Simulation summary

Ag4TeSe5 (I4/m, #87) by r²SCAN => cell volume per atom 21.9 A^3/atom
Ti4Cu15O (P-3), no spin by r²SCAN => calculated density 7.92 g/cm^3, E_coh 4.24 eV per atom, density of states at the Fermi energy 0.558 per eV per atom
AlThF7 (P212121), (210) surface by r²SCAN => γ_surf 0.56 J/m²
Zn2PdO4 (P4_122, #91) by r²SCAN => cell volume per atom 10.9 A^3/atom
B3ON2F (P21/c) by r²SCAN+rVV10 => bulk modulus K 51 GPa
YAg2Sn5Te8 (I4/mmm, #139) by r²SCAN => cell volume per atom 30.7 A^3/atom
wurtzite beryllium selenide, point defect H_{i} by the study of a defect (r²SCAN, against HSE06's band edges) => E_form (mid-gap Fermi level, growth conditions favoring the defect) 2.12 eV
Ag2MgSn3Se4S4 (C2/m), (310) surface by r²SCAN => γ_surf 0.42 J/m²
Hg3IrBr9 (P-3, #147), point defect Vac_{Hg} by the study of a defect (r²SCAN+rVV10, against HSE06's band edges) => E_form (mid-gap Fermi level, growth conditions favoring the defect) 0.93 eV
MgIr2 (P63/mmc), (11-23) surface by r²SCAN => γ_surf 2.09 J/m²
Zr4InC2 (P6_3/mmc, #194) by r²SCAN => bulk modulus K 127 GPa
Cr2ZrTe4 (P31m, #157) by r²SCAN+rVV10 => net spin moment 0.00 μ_B/atom
Ca2AgTaO6 (P2_1/m, #11), (12-1) surface plane by r²SCAN => γ_surf 1.04 J/m²
Ca7CuV4O12 (P3m1, #156) by HSE => formation energy per atom -2.64 eV per atom
La2Ir (R-3m) by revTPSS => net spin moment 0.00 μ_B/atom
Ag47SbS24 (Amm2, #38) by r²SCANh => cell volume per atom 20.9 A^3/atom
AgAlI4 (P-42c, #112) by r²SCAN+rVV10 => formation energy per atom -0.61 eV per atom
Tl2OsO6 (P4_2/mnm, #136) by r²SCAN => weighted surface energy γ̄ (Wulff shape) 0.29 J/m², fractional area of the dominant set of symmetry-equivalent faces on the Wulff polyhedron 76 %, particle flatness (Wulff model) 1.31, degree of elongation of the equilibrium particle shape 1, Wulff shape sphericity Ψ 0.87, 5 nm particle formation energy -0.845 eV per atom
Mg3CdTe4 (I-42m, #121) by HSE06+D3 => calculated minimum direct band gap 3.00 eV, calculated E_gap with SO coupling 2.71 eV, calculated density 4.45 g/cm^3, E_compound − E_competing phases 53 meV/atom [observed: Mg3CdTe4 (alloy, F-43m): band gap = 2.8 eV (film)]
Sr2Sc7Hf2In3C3O2 (P4mm, #99), (001) surface plane by r²SCAN => γ_surf 0.37 J/m²
Al3Si7C8N2 (P-4m2) by r²SCAN => shear modulus G 167 GPa, elastic modulus 398 GPa
BeSi30N40 (Pm, #6) by r²SCAN => calculated density 3.21 g/cm^3, E_compound − E_competing phases 55 meV/atom, E_coh 5.95 eV per atom
SiBCP (Pmm2, #25), (010) surface plane by r²SCAN+rVV10 => γ_surf 1.85 J/m²
Pb2BeSi2O7 (P42/mnm) by HSE => calculated minimum direct band gap 4.77 eV
GeSi9 (I-4) by r²SCAN => cell volume per atom 20.4 A^3/atom
ScTi3Sn7SbO16 (P2/m) by r²SCAN => degree of elongation of the equilibrium particle shape 1.59, particle flatness (Wulff model) 1.51, fractional area of the dominant set of symmetry-equivalent faces on the Wulff polyhedron 45 %, weighted surface energy γ̄ (Wulff shape) 0.43 J/m², 5 nm particle formation energy -2.155 eV per atom, Wulff shape sphericity Ψ 0.81
Ca3TeSe2 (P-3m1), (01-12) surface by r²SCAN+rVV10 => γ_surf 0.51 J/m²
Ga9Al7O24 (R3) by HSE => calculated E_gap with SO coupling 5.83 eV
AgZn23O24 (C2/m) by r²SCANh => calculated density 7.07 g/cm^3, E_compound − E_competing phases 117 meV/atom
CoSc2SbI2 (P3m1, #156), (01-13) surface plane, treated as non-magnetic by r²SCAN+rVV10 (remark: may be polar) => γ_surf 0.70 J/m²
LaRu2Ge2 (I4/mmm, #139), (105) surface plane by GGA-PBEsol => electron work function 3.65 eV
Al2Si9C9O4 (P3m1, #156), (0001) surface plane by band alignment in G0W0 (on r²SCAN's bands) => E_vac − E_VBM at the G0W0 level 7.10 eV, E_vac − E_CBM (G0W0, most stable face) 5.13 eV